Within MACE-MPA-0 (machine-learned potential), rhombohedral CoMnO₃ in R3 (with the lattice vectors of CoNbO₃) is found to have a lowest optical phonon at the zone centre (negative if imaginary) of 116.3 cm⁻¹.
ScGaAl2N4 in P-42m was studied in DFT-PBEsol (remark: without LO-TO splitting), where its highest zone-center phonon equals 699 cm-1.
Within r²SCAN+D3(BJ), BiP3O4F4 in P1 is found to have a volume of 15 Å³/atom.
Within r²SCAN-L, tetragonal AuSr₄Zn in P4/mmm is found to have a calculated band gap of 0.0 eV.
rhombohedral Cl₆K₂RbSc in R3̄ (under uniaxial strain of +0.5% in the [112̄0] direction) was studied in DFT-PBEsol, where its static dielectric constant equals 6.
Within DFT (LDA), hexagonal NRuTa₂ in P6̄m2 is found to have a calculated band gap of 0.0 eV.
Within DFT-HSE06, tetragonal PtRhScSn in I4̄m2 is found to have a formation energy of -1.1 eV/atom.
Within SevenNet-l3i5 (machine-learned potential), tetragonal Ge₃S₂Se in P4/mmm is found to have a volume of 21 Å³/atom.
orthorhombic ordered KCuS₀.₅Se₀.₅ in Amm2 was studied in r²SCAN+D3(BJ)-ATM, where its static dielectric constant equals 7.
Within DFT-r2SCAN, Na2PH in I4mm is found to have an electron effective mass of 0.48 m_e.
Within PET-MAD-S 1.6 (machine-learned potential), trigonal F₆Li₂Ti in P3̄1m is found to have a bulk modulus of 64 GPa.
Within DFT-HSE06, rhombohedral C₂O₆SrZn in R3̄ (+0.75% equibiaxial strain in (101̄0)) is found to have a volume of 12 Å³/atom.
Within BEEF-vdW, Sr2AgZn in Amm2 is found to have a density of states within about 0.2 eV of the Fermi level of 0.693 states/eV per atom and a mean Fermi velocity of 4.374 10⁵ m/s.
Within DFT-r2SCAN, orthorhombic ordered Hg₀.₂₅Zn₀.₂₅Cd₀.₅Te in Pmm2 is found to have a volume of 34 Å³/atom.
Within DFT (LDA), trigonal AsBaGa in P3m1 is found to have a formation energy of -0.8 eV/atom.
Within DFT-PBEsol, cubic AlCo₂Fe in Fm3̄m (-3% biaxial strain parallel to (001), zero out-of-plane strain) is found to have a magnetic moment of 1.2 μB/atom. Measurements on unstrained AlCo2Fe (Fm-3m) find a saturation moment per atom of 1.32 μB (low temperature compared to Tc, SQUID magnetometry).
cubic GaMo₂Ni in F4̄3m was studied in r²SCAN+rVV10, where its volume equals 14 Å³/atom.
rhombohedral AlHKSb in R3m was studied in B1WC, where its calculated band gap equals 2.6 eV.
monoclinic ordered ZnGaSnSb₂.₅As₀.₅ in C2 was studied in DFT-r2SCAN (remark: without LO-TO splitting), where its highest zone-center phonon equals 218 cm-1.
Within GFN1-xTB (tight binding), NiSi2 in Fm-3m (+0.75% biaxial strain in the (110) plane) is found to have an energy relative to the unstrained cell of 0.466 meV/atom and a mean in-plane stress, positive in tension of 0.608 GPa.
orthorhombic Cu₆S₄Se₄SnW in Imm2 was studied in DD-RSH-CAM, where its calculated smallest direct gap equals 1.861 eV.
tetragonal Al₂As₃Ga₄P₃ in P4̄m2 (under uniaxial strain of +1.5% in the [100] direction) was studied in DFT-PBEsol (remark: without LO-TO splitting), where its highest zone-center phonon equals 425 cm-1.
orthorhombic Ba₂CuGe₆Ni in Amm2 was studied in DFT-r2SCAN, where its lattice constant a equals 6.385 Å, its lattice constant b equals 6.397 Å, its lattice constant c equals 10.16 Å, its density equals 6.661 g/cm³, its mean distance to the nearest neighbour equals 2.638 Å and its shortest distance from Ge to its first shell of neighbours equals 2.412 Å.
orthorhombic Ag₂O₃ in Fdd2 was studied in vdW-DF2, where its volume equals 14 Å³/atom. As measured, it has a volume of 12.36 Å³/atom (diffraction).